Calculated properties

Compound	Space group	Case	observed	Theory	Remark	Result
2H-CuInO2	P63/mmc	-	-	LDA+U	-	calculated lowest direct bandgap 1.070 eV
rhombohedral AlGa$_4$P$_2$As$_3$(11$\bar{2}$0) slab	R3m, No. 160	7.8 Å thin film	-	DFT (r2SCAN)	doubtful: it includes the strain energy of another functional's geometry	specific surface energy 0.79 J/m^2
trigonal BiTe	P$\bar{3}$m1, No. 164	-	a = 6.47 Å (298 K)	PBE+D3(BJ)	-	length of lattice vector a 4.425 Å; cell parameter along the c axis 23.83 Å
orthorhombic Sb$_4$S$_3$Se$_3$	Pmc2$_1$, No. 26	2D sheet, 1-layer-thick film	Sb4S3Se3 (alloy, Pnma): band gap = 1.33 eV (nanostructure, optical absorption)	revPBE+D3	-	calculated lowest direct bandgap 1.230 eV
monoclinic GaIn$_3$TeSe$_3$	Cm, No. 8	2D sheet, 2L	-	PBEsol+D3(BJ)	doubtful	electron affinity 4.69 eV
trigonal BiTeI	P3m1, No. 156	2D sheet, 1-layer-thick film	bulk BiTeI (P3m1): optical gap = 0.39 eV (295 K, absorption)	LDA (VWN)	-	calculated band gap 1.53 eV
high-temperature tetragonal NbPO$_5$	-	As$_{P}$, site fraction 1/4	-	DFT (PBE)	doubtful: it includes the strain energy of another functional's geometry	ΔE$_{sub}$ 4.02 eV
monoclinic Ni$_3$Pt(100) slab	C2/m, No. 12	8.5 Å thin film	-	DFT (PBEsol)	-	total magnetic moment per atom 0.64 Bohr magnetons per atom
Ge$_2$SeS	-	2D sheet	-	DFT (PBEsol)	-	electron affinity 3.48 eV
orthorhombic Ti2CaBaO6	Amm2, #38	neutral missing Ti atom (VTi), 30-atom supercell, referenced to the pure elements	-	DFT (r2SCAN)	-	E$_{form}$ 12.81 eV
HfTi3Si2Ge2	Fmmm	-	-	PET-OMat-S (machine-learned potential)	-	average volume per atom 16.3 Å³ per atom
rhombohedral SrBaNBr	R3m, No. 160	C$_{N}$, site fraction 1/7	-	DFT (PBE)	doubtful: it includes the strain energy of another functional's geometry	ΔE$_{sub}$ 3.37 eV
orthorhombic B$_3$As$_2$Sb(100) slab	Imm2, No. 44	6.9 Å thin film	-	DFT (LDA)	-	calculated band gap 0.33 eV
tetragonal Hf$_2$GeSiO$_8$	I$\bar{4}$m2, No. 119	V$_{O}^{×}$ (next to 1 Si), 36 atoms per supercell, pure elements as reference	-	DFT (PBEsol)	-	E$_{form}$ 5.82 eV
MnP-type PdSi(100) slab	-	11.1 Å thin film	-	DFT (PBEsol)	-	work function Φ 4.92 eV
WC-type VN(11$\bar{2}$0) slab	-	5.5 Å thin film	-	PET-OMat-S (machine-learned potential)	-	specific surface energy 3.02 J/m^2
orthorhombic Ti$_2$PbCaO$_6$	Pmm2, No. 25	-	-	MACE-MPA-0 (machine-learned potential)	doubtful: it relaxed to a cell whose proportions differ from the given one's by over 8%	bulk elastic modulus 78 GPa
BaZnPF	P4/nmm	(100) surface, 4.2 Å film	-	HSE06@PBE	-	electron affinity 2.63 eV
monoclinic TiGe$_2$O$_6$(001) slab	C2/c, No. 15	10.5 Å thin film	-	hybrid DFT (HSE06)	-	electron affinity 4.13 eV
monoclinic AlGa$_2$In$_3$N$_6$	Cm, No. 8	Ga$_{In}^{×}$ (site 2 of 3), cell size N$_{atoms}$ = 36	-	HSE06@PBE	-	calculated largest E$_g$ near the Fermi energy 1.789 eV; calculated ε(lowest unoccupied) − ε(highest occupied) 1.789 eV
orthorhombic W$_2$ZrHf$_2$N$_5$	Imm2, No. 44	-	-	r²SCAN+rVV10	doubtful: it includes the strain energy of another functional's geometry	formation enthalpy -1.27 eV per atom
hexagonal La$_2$O$_3$	-	Ce$_{La}$, site fraction 1/12	-	DFT (PBE)	-	net magnetic moment of the simulation cell (spin only) 0.999 Bohr magnetons; largest single-site spin moment (m$_{max}$) 0.867 Bohr magnetons
trigonal Pd$_4$TeSe$_7$	P3m1, No. 156	-	-	DFT (PBE)	-	calculated band gap 0.00 eV
hcp Hf	P63/mmc	Ta substituting for Hf, 1 in 36	-	PET-OMAD-S (machine-learned potential)	-	ΔE$_{sub}$ 0.46 eV